With SCAN, we obtain for trigonal CaPb2AsBi in P3m1, No. 156 an electronic density of states near the Fermi level (within about 0.2 eV) of 0.316 states/eV per atom.
Calculations on orthorhombic nickel monosilicide in Pmmn, No. 59 (under uniaxial strain of -2.4% in the [010] direction) with DFT (PBE) yield a volume per atom of 11.8 Å³/atom. In experiments on unstrained NiSi (Pnma), the volume is 12.10 Å³/atom (diffraction).
With DFT (PBE), we obtain for InAl3O6 in Cm a lowest zone-center optical phonon frequency (negative if imaginary) of 119.1 cm-1.
With DFT (PBEsol), we obtain for a 2D sheet of titanium ditelluride an electronic density of states near the Fermi level (within about 0.2 eV) of 0.465 states/eV per atom.